Computed values

alpha-Ti (P63/mmc), -2% uniaxial strain along [0001] by GFN1-xTB (tight binding) → atomic volume 18 Å³/atom [experimental value: unstrained Ti (P63/mmc): volume 17.66 Å³/atom (diffraction)]
Hg2STe (P-4m2, No. 115) by PBEsol+D3(BJ) → atomic volume 29 Å³/atom
WMoAgLaO8 (I-4, No. 82) by GGA-PBEsol → atomic volume 14 Å³/atom
In3P2 (indium phosphide) (R-3m, No. 166) by PET-OMAD-S (machine-learned potential) → atomic volume 22 Å³/atom